Simulation summary

At the PBEsol level, TaCu (R-3m, rhombohedral) (+2.25% (0001) biaxial strain) shows an out-of-plane strain normal to (0001) of -1.501 %.
According to HSE06, LiBiO₃ (P2₁/c, monoclinic) has a computed lowest direct band-gap energy E_dir of 1.937 eV. When LiBiO3 (Pccn) is measured, the optical gap is 1.7 eV (diffuse reflectance).
According to r²SCAN, ordered Sn₀.₅Si₁.₅GeC (Pm, monoclinic) ((010) biaxial strain, ε∥ = +1.6%, ε⊥ = 0) has an average nearest-neighbour interatomic distance of 2.063 Å, a d_min(Sn–first shell) of 2.246 Å and a maximum first-shell bond length around tin of 2.277 Å.
According to PBE, RbYS₂ (R-3m, rhombohedral) has an electron effective mass of 0.58 mₑ.
At the PBEsol level, Cr₃GaB₄ (Pmmm, orthorhombic) (+1.2% (001) biaxial strain) shows a N(E) within ~0.2 eV of EF of 0.571 states/eV per atom, a strain energy per atom of 3.747 meV atom⁻¹ and an average of the two in-plane principal stresses (tension taken as positive) of 6.253 GPa.
At the PBE+D3(BJ) level, Li₄CaN₂ (I4₁/amd, tetragonal) (-2.4% (001) biaxial strain) shows a strain energy per atom of 7.725 meV atom⁻¹ and an average of the two in-plane principal stresses (tension taken as positive) of -4.259 GPa.
According to LDA, Hg₂ZnTe₃ (Imm2, orthorhombic) has a cell volume per atom of 31.6 A^3/atom.
At the LDA level, MoReSn2Te8 (P3m1) shows a computed energy gap of 0.00 eV.
At the PW91 level, TiWRu₂ (P4/mmm, tetragonal) (+1.5% (001) biaxial strain) shows a N(E) within ~0.2 eV of EF of 0.756 states/eV per atom and an average band velocity magnitude at EF of 4.073 10⁵ m/s.
According to PBE+D3(BJ), wurtzite HgSe (P63mc) (on the lattice of CdSe) has an incompressibility of 57 GPa. Experimentally, unstrained HgSe (F-43m) has a bulk modulus of 53.8 GPa.
At the CHGNet 0.3.0 (machine-learned potential) level, PdAu₃ (P-6m2, hexagonal) shows an incompressibility of 117 GPa.
At the PBEsol level, K (Fm-3m) shows a cell volume per atom of 70.5 A^3/atom. Experiment gives K (Im-3m) a volume of 72.23 Å³/atom (78 K, diffraction).
According to MS2, ordered K₀.₅Li₀.₅HTe (Pm, monoclinic) has a computed energy gap of 2.78 eV.
According to r²SCAN+D3(BJ), ordered CdSe₀.₅S₀.₂₅Te₀.₂₅ (Pmm2, orthorhombic) (+3% strain applied along the [100] axis) has an electron effective mass of 0.10 mₑ.
At the PBE level, Mn₂FePd₉ (P4/mmm, tetragonal) shows a ΔHf of -0.20 eV atom⁻¹.
According to r²SCAN+D3(BJ)-ATM, ordered W₀.₅Mo₀.₅S₁.₅Se₀.₅ (P3m1, trigonal) (+2% (0001) biaxial strain) has a minimum optical phonon frequency ω_min at the Γ point (imaginary modes negative) of 24.21 cm^-1, a direction-averaged optical dielectric constant of 11.82 and an orientationally averaged refractive index in the long-wavelength limit of 3.438.